Computed values

1. Sb$_4$As$_3$I$_3$ (space group Cm), uniaxial strain ∥ [001]: +3%: DFT (LDA) density of states within about 0.2 eV of the Fermi level 0.187 states/eV per atom
2. HfNbC$_2$ (space group P4/mmm): PET-OMat-S (machine-learned potential) lowest optical phonon at the zone centre (negative if imaginary) 185.2 cm⁻¹
3. Ta$_3$VS$_{10}$ (space group Pm): PET-MAD-S 1.6 (machine-learned potential) (remark: doubtful: it relaxed to a cell whose proportions differ from the given one's by over 8%) bulk modulus 18 GPa
4. ordered Mg$_{0.5}$Cd$_{0.5}$Se (space group R3m), biaxial ε$_∥$ = +0.5%, (10$\bar{1}$0) plane: RPBE energy relative to the unstrained cell 0.288 meV/atom, mean in-plane stress, positive in tension 0.322 GPa
5. La$_2$Ag$_4$CaCd (space group P4/mmm): DFT-PBEsol volume 24 Å³/atom
6. MoW$_2$Se$_6$, two-dimensional crystal: PET-OMAD-S (machine-learned potential) (remark: without LO-TO splitting) top optical phonon 336 cm-1
7. TiSiO4 (space group P21/c): DFT-r2SCAN mean electron mass 1.57 m_e
8. Ruddlesden-Popper Sr$_2$SnO$_4$ (space group I4/mmm), biaxial ε$_∥$ = -1.6%, (110) plane: HSE06@PBE theoretical smallest direct gap 5.059 eV; vs lab value: unstrained Sr2SnO4 (Cmce): optical gap 4.6 eV (roughly, at an unstated temperature, by optical absorption)
9. rock-salt AgCl (space group Fm$\bar{3}$m), biaxial ε$_∥$ = +3%, (110) plane: PBE+D3(BJ) volume 21 Å³/atom; vs lab value: unstrained AgCl (Fm-3m): volume 21.33 Å³/atom (diffraction)
10. SiO2 (space group Ima2), +0.75% biaxial strain in the (100) plane: DFT-r2SCAN (remark: doubtful) hole mass (harmonic mean over directions) 4.401 m_e
11. LuV4Si2 (space group P42/mnm): DFT-PBE volume 16 Å³/atom
12. L10 AuCu (space group P4/mmm), -1% biaxial strain in the (001) plane: r2SCAN+D4 density of states within about 0.2 eV of the Fermi level 0.298 states/eV per atom, mean Fermi velocity 11.68 10⁵ m/s
13. Sb$_2$Te$_3$ (space group R$\bar{3}$m), under biaxial strain of +1% in the (0001) plane, other dimensions fixed: PBE+D3(BJ) energy relative to the unstrained cell 1.901 meV/atom, mean in-plane stress, positive in tension 0.975 GPa
14. AuCu$_5$Sn$_6$ (space group C2/m): DFT-PBE density of states within about 0.4 eV of the Fermi level 0.357 states/eV per atom
15. rock-salt ScN (space group Fm$\bar{3}$m): MACE-MPA-0 (machine-learned potential) volume 12 Å³/atom; vs lab value: volume 10.94 Å³/atom (diffraction)
16. HfTi$_5$N$_6$ (space group P$\bar{6}$m2): DFT-PBEsol volume 10 Å³/atom
17. Cu6Hg3As4S12 (space group R3): DFT-PBEsol lattice constant a 13.63 Å, lattice constant c 9.249 Å, density 5.581 g/cm³, mean distance to the nearest neighbour 2.299 Å, shortest distance from Hg to its first shell of neighbours 2.522 Å, longest distance from Hg to its first shell of neighbours 2.563 Å; vs lab value: a = 13.75, c = 9.36 Å (diffraction), density 5.5 g/cm³ (aktashite, experimental density)
18. GeTe, sheet, +0.5% biaxial strain in its plane: PBE+SOC theoretical band gap 0.6 eV
19. Pd: DFT-PBE density of states within about 0.2 eV of the Fermi level 2.246 states/eV per atom, mean Fermi velocity 2.748 10⁵ m/s, shear modulus (Hill average) 42.81 GPa, Young's modulus (Hill average) 118.4 GPa, elastic constant C11 200.7 GPa, elastic constant C12 153.0 GPa; vs lab value: shear modulus 43 GPa (polycrystal, 298 K, coarse-grained, ultrasonic), Young's modulus 123 GPa (fcc), C11 227 GPa (single crystal), C12 176 GPa (single crystal, 300 K)
20. MoSSe (space group P$\bar{6}$m2), biaxial ε$_∥$ = -0.8%, (0001) plane: DFT (LDA) theoretical band gap 0.7 eV; vs lab value: MoSSe (P3m1): optical gap 1.68 eV (film, 1 layer, photoluminescence)
21. NbVO5 (space group Pmn21): DFT-r2SCAN lattice constant a 3.701 Å, lattice constant b 4.005 Å, lattice constant c 12.35 Å, density 4.062 g/cm³, mean distance to the nearest neighbour 1.767 Å, shortest distance from Nb to its first shell of neighbours 1.773 Å
22. Ti$_3$SnC$_4$ (space group P$\bar{4}$3m): DFT-HSE06 theoretical band gap 2.3 eV
23. InGa2AlO6 (space group R3), -1% uniaxial strain along [11-20]: MACE-MPA-0+D3(BJ) (machine-learned potential) energy relative to the unstrained cell 0.852 meV/atom, uniaxial stress, positive in tension -2.630 GPa
24. HfTa$_3$Si$_4$ (space group Pmm2): DFT (LDA) energy of formation -0.4 eV/atom